Simulation summary

Crystal	Symmetry	System	Method	Remark	Result	measured
TmHfN₂	I4₁/amd	-	r²SCAN	-	K_0 237 GPa	-
LiMg₄RhF₁₂	P2₁2₁2	-	r²SCAN	-	average volume per atom 10.9 A^3/atom	-
K₄Ta₂Se₉	Pc	-	SCAN	-	magnetic moment 0.00 μB/atom	-
CaAs₂O₆	C2/c	-	r²SCAN	-	average volume per atom 16.1 A^3/atom	-
Sc₄Ti₂Cu₈Be₁₂Zn₃	I4/mmm	-	r²SCAN	-	K_0 122 GPa	-
Hf₁₂Be₄PbSi₈Te₄	C2/m	-	r2SCAN+rVV10	-	ΔH_f -0.75 eV per atom	-
V₂O₃(SO₄)₂	C2	-	r2SCAN+rVV10	-	ΔH_f -1.86 eV per atom	-
NaTi₂TaN₄	P6₃/mmc	-	r²SCAN	-	K_0 202 GPa	-
Pd₄Pt₃In	C2/m	-	r²SCAN	-	average volume per atom 15.6 A^3/atom	-
Co8Al	I4/mmm	-	r²SCAN	-	highest magnetic moment on any atom 1.84 Bohr magnetons; saturation magnetic polarisation J_s 1.61 T; Fermi-level spin polarization magnitude 50 %; energy of the lowest non-ferromagnetic order relative to the ferromagnetic state 191 meV per magnetic atom	-
NdTaO4	P21/c	-	HSE	4f levels left out	calculated minimum direct band gap 5.45 eV	-
Pr₄YAu₂Bi	I4/mcm	-	r2SCAN+rVV10	4f moments left out	magnetic moment 0.00 μB/atom	-
Mg4Ir7Si6	Im-3m	-	r²SCAN	-	K_0 189 GPa	-
LiBiGa₆O₁₂	R3̄	-	r2SCAN+rVV10	-	magnetic moment 0.00 μB/atom	-
RuRh	C2/m	-	r²SCAN	-	K_0 309 GPa	-
PdCu₅AlAs₂	R3m	-	r²SCAN	-	K_0 48 GPa	-
Ca3GeO4(O2)	Cmc21	-	r2SCAN+rVV10	-	average volume per atom 13.0 A^3/atom	-
HfZn(0 0 1) slab	Cmcm	-	GGA-PBEsol	-	E_surf 1.83 J m-2	-
Rh₂TiTe₆	P3̄m1	-	r2SCAN+D4	-	magnetic moment 0.00 μB/atom	-
AgTaSiO₅	C2/c	-	HSE	-	calculated band-gap energy 4.26 eV	-
CuPt₇Sn₈Te₈	P1	-	r2SCAN+rVV10	-	ΔH_f -0.50 eV per atom	-
Li₂MgCl₄	Fd3̄m	-	HSE	-	calculated minimum direct band gap 6.88 eV	-
Sr2CO4	Pnma	-	r²SCAN	-	self-trapped hole (STH) binding energy 0.81 eV; single-particle level of the hole polaron measured from the VBM 2.24 eV	-
GeS	P42/n	-	HSE	-	calculated minimum direct band gap 1.77 eV; calculated band gap with SOC 1.60 eV	GeS (Pnma): smallest direct gap 1.6 eV (single crystal, room-temperature absorption); GeS (orthorhombic, Pnma): band gap 1.8 eV
Ba₅SrMg₂Si₄O₁₆(0 0 1) slab	C2	terminated at a different atomic plane	r²SCAN	may be polar	E_surf 1.85 J m-2	-
CuGaTeS	I212121	-	r2SCAN+rVV10	-	D_calc 5.42 g/cm^3; E_compound − E_competing phases 65 meV atom⁻¹; atomization energy per atom 3.62 eV per atom	-
chalcopyrite AgGaS2	I-42d	-	r2SCAN+rVV10	-	ΔH_f -0.62 eV per atom	formation enthalpy -0.7846 eV/atom (298 K, EMF)
Sc3Hf4NbN8	P4/mmm	(001) surface, sites: 2	RPA, on RPBE's structures	-	RPA adsorption energy of CO -1.14 eV	-
pyrochlore cadmium pyroantimonate	-	-	r²SCAN	-	shear modulus G 94 GPa; elastic modulus 240 GPa	-
Na₄P₂Se₆	P1	-	r2SCAN+rVV10	-	D_calc 3.43 g/cm^3; atomization energy per atom 3.16 eV per atom	-
Cs3GeO2F3	I4cm	-	HSE	-	ΔH_f -2.31 eV per atom	-
NiTaWO₆	P4₂nm	-	r²SCAN	-	magnetic moment 0.00 μB/atom	-